| Formula | Symmetry | Functional | Remark | E_f [eV atom⁻¹] | expt. |
|---|---|---|---|---|---|
| InAlO3 (indium aluminum oxide) | R3c, No. 161 | DFT-PBEsol | - | -2.32 | - |
| Ge5SSeTe3 | Cm, No. 8 | DFT-PBEsol | - | -0.15 | - |
| CsKZrF6 (cesium potassium zirconium fluoride) | P312, No. 149 | DFT-PBEsol | - | -3.41 | - |
| AlB2-type scandium diboride | P6/mmm, No. 191 | PET-OMAD-S (machine-learned potential) | - | -0.89 | formation enthalpy = -307 kJ/mol (298 K, solute-solvent drop calorimetry) |
| ScIrRh6 intermetallic | Fm-3m, No. 225 | vdW-DF-C09 | doubtful: it includes the strain energy of another functional's geometry | -0.39 | - |
| ordered MgS0.2Se0.8 | Immm, No. 71 | DFT (r2SCAN) | - | -1.50 | - |
| La2S2Te | Immm | DFT-PBEsol | - | -1.95 | - |
| Be3CdZn3Te7 (beryllium cadmium zinc telluride) | R3m, No. 160 | DFT (LDA) | doubtful: it includes the strain energy of another functional's geometry | -0.31 | - |
| Sr2ZnO3 (strontium zinc oxide) | Immm, No. 71 | RPA@r²SCAN | - | -2.51 | - |
| TiRu4Al3 | I4/mmm | N12 | - | -0.71 | - |
| Ga6PNSb4 | C222, No. 21 | r²SCAN+D4+SOC | doubtful: it includes the strain energy of another functional's geometry | -0.11 | - |
| Hg4ZnSe2Te3 | I-4m2, No. 119 | N12 | - | -0.20 | - |
| PdSn2 intermetallic | Fm-3m, No. 225 | hybrid DFT (HSE06) | - | -0.45 | PdSn2 (I41/acd): formation enthalpy = -0.518 eV per atom (at 300 K, by direct drop calorimetry) |
| RuSi2Al6 | P-62m, No. 189 | r²SCAN+SOC | - | -0.17 | - |
| Ta3Ga intermetallic | Pm-3n, No. 223 | MACE-MPA-0 (machine-learned potential) | - | -0.14 | - |
| Mg3HgO4 | P4/mmm | DFT (r2SCAN) | - | -2.16 | - |
| La3Al2 intermetallic | Immm, No. 71 | rev-vdW-DF2 | doubtful: it includes the strain energy of another functional's geometry | -0.33 | - |
| Ga7NP3As3 | R3m, No. 160 | PET-OMat-S (machine-learned potential) | - | -0.26 | - |
| Ta2SnS4Se2 | C2/m, No. 12 | r²SCAN+D3(BJ) | - | -0.88 | - |
| Sr4Mn4SnGe3 (strontium manganese tin germanide) | I4mm, No. 107 | PET-OMat-S (machine-learned potential) | not the ground state | -0.26 | - |
| LiYS2 (lithium yttrium sulfide) | P-3m1, No. 164 | DFT (LDA) | - | -2.11 | - |
| LiYSe2 (lithium yttrium selenide) | P4/mmm, No. 123 | PET-MAD-S 1.6 (machine-learned potential) | - | -1.89 | - |
| Mo3Ta2C2N3 | P-6m2, No. 187 | DFT (r2SCAN) | - | -0.58 | - |
| Ag3CuNi2Sn2 intermetallic | Amm2, No. 38 | LAK | doubtful: it includes the strain energy of another functional's geometry | 0.25 | - |
| Y3Ir2Pd intermetallic | P4/mmm, No. 123 | hybrid DFT (HSE06) | - | -0.98 | - |
| BeCd4SSe4 | R3m | r²SCAN+D4+SOC | - | -0.73 | - |
| Sc2GaN3 (scandium gallium nitride) | P3m1, No. 156 | DFT (r2SCAN) | - | -1.39 | - |
| magnesium metasilicate (MgSiO3) | C2/m, No. 12 | DFT (r2SCAN) | - | -3.03 | MgSiO3 (Pbca): formation enthalpy = -1546 kJ/mol (298 K) |
| Ga2In5Sb3As4 | R3m, No. 160 | DFT (LDA) | doubtful: it includes the strain energy of another functional's geometry | -0.14 | - |
| Cu6Ge2S | P-62m, No. 189 | hybrid DFT (HSE06) | doubtful: it includes the strain energy of another functional's geometry | 0.06 | - |
| BeHg2Zn2Se5 (beryllium mercury zinc selenide) | I-4m2, No. 119 | hybrid DFT (HSE06) | - | -0.62 | - |
| MgPb2Sn2S5 (magnesium lead tin sulfide) | R3m, No. 160 | PET-OMat-S (machine-learned potential) | - | -0.64 | - |